Computed values

## α-Ti
revPBE results
volume: 18 Å³ per atom
expt.: volume 17.64 Å³/atom (diffraction)

## ZnCdHg2S4 in Pm, 3 + 3 superlattice
DFT (PBEsol) results
volume: 24 Å³ per atom

## PdPtBiSn in P-6m2, #187, (4,4) superlattice
PET-OMAD-S (machine-learned potential) results
volume: 21 Å³ per atom

## Mg3AsP in Cmme, #67, (1,1) superlattice
MACE-MPA-0+D3(BJ) (machine-learned potential) results
volume: 22 Å³ per atom

## TaNbS2F4 in P4/mmm, #123, (1,1) superlattice
PET-MAD-S 1.6 (machine-learned potential) results
volume: 19 Å³ per atom

## cubic antiperovskite Cu3PdN
MACE-MPA-0 (machine-learned potential) results
volume: 12 Å³ per atom

## Bi2ScAlO6 in R3, #146, (2,2) superlattice
SevenNet-0 (machine-learned potential) results
volume: 13 Å³ per atom

## CdZnO2 in P4/mmm, #123
PW91 results
volume: 12 Å³ per atom